ZnPd3 (space group Pm-3m, No. 221) by LDA (VWN) => density of states N(E) averaged over approximately EF ± 0.2 eV 1.048 states/eV per atom, mean Fermi speed 3.559 10⁵ m/s
AgPtY2 (space group P4/mmm, No. 123) by HISS => calculated energy gap 0.0 eV
Ti2PtPdIn2 (space group P-6m2) by MACE-MPA-0 (machine-learned potential) => E_form -0.5 eV atom⁻¹
hexagonal MgB2 by mBEEF => E_form -0.2 eV atom⁻¹ [lab value: formation enthalpy = -51.5 kJ/mol (calorimetry)]
In3NaP2S2 (space group P-4m2, No. 115) by hybrid DFT (HSE06) => volumetric mass density 3.880 g cm⁻³, average nearest-neighbor distance 2.549 Å, a-axis lattice constant 4.121 Å, c-axis length 12.44 Å, mean bond length between the S site and its 4 nearest neighbours 2.627 Å
NiMnTaTi (space group F-43m, No. 216), -0.5% biaxial strain in the (001) plane by DFT (r2SCAN) => mean atomic volume 14 Å^3/atom
Zn2Lu2AsSbO2 (space group P4mm, No. 99) by DFT (PBEsol) (remark: doubtful) => c-axis component of the lattice thermal conductivity tensor at 300 K 1.304 W m⁻¹ K⁻¹
Y4HfZrN6 (space group C2/m) by DFT (r2SCAN) => mean interatomic distance between hafnium and its 6 nearest neighbouring atoms 2.302 Å, mean interatomic distance between zirconium and its 6 nearest neighbouring atoms 2.339 Å
Ti2Ta2CN (space group P-3m1, No. 164) by vdW-DF3-opt1 => E_form -1.0 eV atom⁻¹
B2AsP (space group P-4m2, No. 115) by PET-OMAD-S (machine-learned potential) => bulk modulus B0 145 GPa
GaCdSbTe (space group R3m, No. 160) by hybrid DFT (HSE06) => calculated energy gap 0.6 eV
CuPtTi (space group P4/nmm, No. 129), on the lattice of TiPtAu by DFT (PBEsol) => density of states N(E) averaged over approximately EF ± 0.2 eV 0.442 states/eV per atom, polarization-averaged intraband plasma energy 3.813 eV, basal-plane Drude plasma energy ħω_p 4.160 eV, intraband plasma energy for polarisation parallel to the c axis 3.001 eV, bulk resistivity × MFP, directional mean 16.05 10⁻¹⁶ Ω m², in-plane ρλ product 13.78 10⁻¹⁶ Ω m²